MgSbSe2I (C2/m) by HSE -> theoretical band-gap energy 1.94 eV
wolframite-type nickel molybdate, biaxial ε_∥ = -3%, (001) plane by HSE -> theoretical band-gap energy 2.77 eV; vs experiment: unstrained NiMoO4 (P2/c): band gap = 1.7 eV (polycrystal, 295 K, optical reflectance edge)
monoclinic AlNbO4 (C2/m), +1.5% uniaxial strain along [010] by evGW0@PBEsol -> theoretical band-gap energy 6.13 eV
Ag2ZnSiO4 (Pc), +1.5% (010) biaxial strain, out-of-plane dimension fixed by HSE -> theoretical band-gap energy 2.23 eV
AuSn2Sb3 (Cm), Cm order by optB88-vdW -> theoretical band-gap energy 0.00 eV
MnFePt3Ni3 (C2/m) by r2SCAN-L -> theoretical band-gap energy 0.00 eV
MoPO5 (C2/c), at 8 gigapascals by N12 -> theoretical band-gap energy 0.00 eV
Y6UO12 (R-3) by r²SCAN -> theoretical band-gap energy 2.16 eV
Ag3AuCd2O8 (P-1) by evGW0@r2SCAN -> theoretical band-gap energy 2.20 eV
TiW2Al5 (P4/mmm) by HSE12s -> theoretical band-gap energy 0.00 eV
C2H4N2Se2 (P21/c) by rVV10 -> theoretical band-gap energy 1.51 eV
Ba6MgAg (I4/mmm) by HSE03 -> theoretical band-gap energy 0.00 eV
1T-hafnium diselenide (P-3m1), ε = +3% along [0001], all other strain components zero by r2SCAN+D3(BJ) -> theoretical band-gap energy 0.82 eV; vs experiment: unstrained HfSe2 (P-3m1): band gap = 1.1 eV
CdGeTeO6 (P-31m), biaxial ε_∥ = -0.5%, (0001) plane by HSE06+D3(BJ) -> theoretical band-gap energy 0.00 eV
1T-hafnium ditelluride (P-3m1), strained +3.6% in shear between [11-20] and [0001] by r2SCAN+D3(BJ) -> theoretical band-gap energy 0.00 eV
Co2Pd2Ni3 (C2/m) by vdW-DF -> theoretical band-gap energy 0.00 eV